DFT results

compound & symmetry & case & functional & remark & result & expt. \\
\hline
TlNbO4 & Pnc2 & on the lattice of InNbO4 & HSE06 hybrid DFT & - & theoretical Eg 3.78 eV & - \\
D03 Fe3Ga & Fm-3m & - & r2SCAN meta-GGA & - & average volume per atom 12.2 Å^3/atom & Fe3Ga (Pm-3m): volume 12.67 Å³/atom (diffraction) \\
TaNbC & No. 2 & - & HSE06 hybrid DFT & - & theoretical Eg 0.00 eV & - \\
hcp Hf & P63/mmc & -0.5% biaxial strain in the (10-10) plane & optB88-vdW & - & density of states within about 0.2 eV of the Fermi energy 0.812 states/eV per atom; Fermi-surface average of vF 3.925 10⁵ m/s; strain energy 0.861 meV/atom; avg. in-plane stress (+ = tension) -1.149 GPa & - \\
InGaAlP3 & No. 8 & - & GFN1-xTB (tight binding) & - & average volume per atom 23.1 Å^3/atom & - \\
MgZn5O6 & No. 157 & - & GGA-PBEsol & doubtful & static εr 9.2 & - \\
MgPbF6 & No. 225 & - & GGA-PBEsol & - & G_VRH 32.66 GPa; E_Hill 85.04 GPa; c11 177.6 GPa; c12 18.58 GPa; c44 16.21 GPa & - \\
ordered Zr0.25Ti0.75S2 & No. 166 & - & PET-OMat-S (machine-learned potential) & - & lowest Γ-point phonon frequency excluding acoustic modes (imaginary reported as negative) -92.25 cm⁻¹ & - \\
ZrVI6 & No. 162 & at p = 8 GPa & mBEEF & not the ground state & theoretical Eg 0.44 eV & - \\
hexagonal Gd2O3 & - & -2.4% (10-10) biaxial strain & PET-OMat-S (machine-learned potential) & - & lowest Γ-point phonon frequency excluding acoustic modes (imaginary reported as negative) 102.6 cm⁻¹ & - \\
HfPtNiCu & No. 216 & - & HSE06 hybrid DFT & - & density of states within about 0.2 eV of the Fermi energy 0.469 states/eV per atom; Fermi-surface average of vF 6.366 10⁵ m/s & - \\
wurtzite AlN & P63mc & +1% uniaxial strain along [0001] & DFT-LDA & - & average volume per atom 10.3 Å^3/atom & unstrained AlN (P63mc): volume 10.43 Å³/atom (diffraction) \\
CsAgI2 & No. 129 & same cell size and shape as CsAgBr2 & DSH+SOC & - & theoretical Eg^dir 3.590 eV & - \\
BeHgS2 & R3m & - & r2SCAN meta-GGA & - & E_form -0.59 eV/atom & - \\
SrSc2S4 & No. 97 & same cell size and shape as SrAl2S4 & r2SCAN meta-GGA & - & avg. NN distance rNN 2.509 angstrom; mean bond length between the Sc site and its 4 nearest neighbours 2.407 angstrom & - \\
ZnP2 & No. 194 & - & GGA-PBEsol & - & average volume per atom 15.3 Å^3/atom & ZnP2 (P41212): volume 19.99 Å³/atom (diffraction) \\
CsYS2O8 & No. 164 & same cell size and shape as CsScS2O8 & r2SCAN meta-GGA & - & theoretical Eg 5.81 eV & - \\
CdHg2Zn2Se5 & R3m & - & Stillinger-Weber (force field) & without LO-TO splitting & top zone-centre optical mode 318 cm⁻¹ & - \\
Al4NP2Sb & No. 156 & same cell size and shape as Ga4NP2Sb & PET-OMat-S (machine-learned potential) & without LO-TO splitting & top zone-centre optical mode 669 cm⁻¹ & - \\
BeTe & F-43m & - & r2SCAN meta-GGA & - & average volume per atom 22.6 Å^3/atom & - \\
LuCuSe2 & No. 12 & - & r2SCAN meta-GGA & - & theoretical Eg 1.45 eV & - \\
Sn3TeSe5 & No. 146 & +1.5% equibiaxial strain in (0001), other strain components zero & DFT-LDA & - & strain energy 4.486 meV/atom; avg. in-plane stress (+ = tension) 1.868 GPa & - \\
Li4OBr2 & No. 139 & - & r²SCAN+D3(BJ)-ATM & - & static εr 11.7 & - \\
In2GaAsP2 & No. 119 & - & HSE06 hybrid DFT & - & E_form -0.37 eV/atom & - \\
B1 LaSe & - & - & DFT-LDA & - & density of states within about 0.4 eV of the Fermi energy 0.519 states/eV per atom & - \\
InAlS2 & C2/c & - & MACE-MPA-0 (machine-learned potential) & - & average volume per atom 26.9 Å^3/atom & - \\
D022 VNi3 & No. 139 & -0.8% strain applied along the [001] axis & MEAM (force field) & - & strain energy 0.573 meV/atom; σ (uniaxial, tension positive) -1.856 GPa & - \\
Cs2RbInF4 & No. 10 & - & r2SCAN meta-GGA & - & electron effective mass m* 0.62 m_e & - \\
ordered Ga0.625Al0.375N & No. 160 & - & HSE06 hybrid DFT & - & theoretical Eg^dir 3.464 eV & - \\
CuBiTe & No. 31 & - & GGA-PBEsol & - & lowest Γ-point phonon frequency excluding acoustic modes (imaginary reported as negative) 43.14 cm⁻¹ & - \\
ordered BiSbS0.5Se0.5Te2 & No. 8 & -1% strain applied along the [001] axis & rVV10 & - & average volume per atom 32.3 Å^3/atom & - \\
SrZnC2O6 & No. 148 & +1.5% (10-10) biaxial strain & BLYP & - & strain energy 1.742 meV/atom; avg. in-plane stress (+ = tension) 1.556 GPa & - \\